## FePtNi6 [P4/mmm], [100] axis strained uniaxially by +3%
PBEsol results
density of states within about 0.2 eV of the Fermi level: 1.270 states/eV per atom
spin polarisation near the Fermi level: -62.19 %
largest spin moment on one atom: 2.803 μB
energy relative to the unstrained cell: 5.549 meV/atom
uniaxial stress, positive in tension: 5.453 GPa

## FeAl [Pm-3m], +1% uniaxial strain along [001]
PBE results
density of states within about 0.2 eV of the Fermi level: 1.106 states/eV per atom
mean Fermi velocity: 3.032 10⁵ m/s
spin polarisation near the Fermi level: -78.20 %
largest spin moment on one atom: 0.820 μB
energy relative to the unstrained cell: 0.634 meV/atom
uniaxial stress, positive in tension: 1.491 GPa
experiment: unstrained FeAl (Pm-3m): ordered moment 0 μB (for Fe)

## VMo2CrN4 [P-6m2], +1.8% [11-20]/[0001] shear strain
PBEsol results
density of states within about 0.2 eV of the Fermi level: 0.465 states/eV per atom
energy relative to the unstrained cell: 2.406 meV/atom
shear stress: 4.790 GPa

## PtRhAl2 [P4/mmm], at 12 GPa
r²SCAN results
density of states within about 0.2 eV of the Fermi level: 0.367 states/eV per atom

## ferrous oxide [Fm-3m], (001) plane strained biaxially by -0.5%
LAK results
density of states within about 0.2 eV of the Fermi level: 0.564 states/eV per atom
mean Fermi velocity: 3.537 10⁵ m/s
spin polarisation near the Fermi level: -99.98 %
largest spin moment on one atom: 3.695 μB
experiment: FeO (Fm-3m): ordered moment 4.03 μB (for Fe, for the composition Fe₀.₉₉O, at 8 K, by neutron diffraction, on a powder)

## GaSbSe3, atomically thin sheet, using the InSbSe3 cell parameters
r²SCAN results
density of states within about 0.2 eV of the Fermi level: 0.298 states/eV per atom

## Ag2InSn [P4/mmm]
revPBE results
density of states within about 0.2 eV of the Fermi level: 0.325 states/eV per atom
mean Fermi velocity: 11.62 10⁵ m/s

## VMoS4 [P-6m2], using the TaMoS4 cell parameters
LDA results
density of states within about 0.2 eV of the Fermi level: 0.450 states/eV per atom
spin polarisation near the Fermi level: -29.04 %
largest spin moment on one atom: 0.520 μB

## Hf3Zr2N5 [R-3m]
PBEsol results
density of states within about 0.2 eV of the Fermi level: 0.327 states/eV per atom

## MnFe2Co [Pmmm]
r²SCAN results
density of states within about 0.2 eV of the Fermi level: 0.596 states/eV per atom
mean Fermi velocity: 3.861 10⁵ m/s
spin polarisation near the Fermi level: -50.27 %
largest spin moment on one atom: 3.328 μB

## Co3NiGe4 [R3], biaxially strained by +1.6% in the (0001) plane, cell otherwise fixed
PBEsol results
remark: doubtful: the k-mesh, or the interpolation on it, may be too coarse
density of states within about 0.2 eV of the Fermi level: 0.452 states/eV per atom

## chromium tetraboride [Immm], (010) plane strained biaxially by +1%
optB86b-vdW results
density of states within about 0.2 eV of the Fermi level: 0.109 states/eV per atom

## MoTi3NbN5 [I4mm], on the lattice of HfTi3NbN5
rev-vdW-DF2 results
density of states within about 0.2 eV of the Fermi level: 0.512 states/eV per atom

## MgLa2MoO6 [R-3]
r²SCAN results
density of states within about 0.2 eV of the Fermi level: 0.457 states/eV per atom
spin polarisation near the Fermi level: 100 %
largest spin moment on one atom: 1.627 μB

## Cd3Y2In3 [P-6m2]
LDA results
density of states within about 0.2 eV of the Fermi level: 0.563 states/eV per atom

## tetrairon mononitride [Pm-3m]
PBE results
density of states within about 0.2 eV of the Fermi level: 0.976 states/eV per atom
spin polarisation near the Fermi level: -59.27 %
largest spin moment on one atom: 2.940 μB
experiment: ordered moment 2.98 μB (γ' antiperovskite, for Fe, corner site Fe I)